Task: estimate the N12 result for NbO (Pm-3m).
Answer: volume per atom 12.2 Å3/atom
Experiment gives NbO (Pm-3m) a volume of 12.44 Å³/atom (diffraction).

Task: estimate the DFT-r2SCAN result for CsLiCdF<sub>6</sub> (P312).
Answer: volume per atom 18.2 Å3/atom

Task: estimate the DFT-r2SCAN result for NaBiHf<sub>2</sub>O<sub>6</sub> (Imm2) (+2% [001] uniaxial strain).
Answer: volume per atom 13.3 Å3/atom

Task: estimate the DFT-PBEsol result for Ga<sub>2</sub>AlN<sub>3</sub> (Cmc2<sub>1</sub>).
Answer: volume per atom 11.1 Å3/atom

Q: What does DFT-r2SCAN give for HfSeH<sub>2</sub> (Pmn2<sub>1</sub>) (-1% [100] uniaxial strain)?
A: The volume per atom is 11.9 Å3/atom.

Q: What does mBEEF give for Ti<sub>5</sub>Ga (Cmmm)?
A: The volume per atom is 16.4 Å3/atom.

Q: What does DFT-r2SCAN give for anatase-type SnO<sub>2</sub>?
A: The volume per atom is 13.6 Å3/atom.
As measured, SnO2 (P42/mnm) has a volume of 11.91 Å³/atom (diffraction).

Q: What does DFT-HSE06 give for MgBeSn<sub>2</sub>P<sub>2</sub>As<sub>2</sub> (P1) ((001) plane strained biaxially by +1%)?
A: The volume per atom is 23.7 Å3/atom.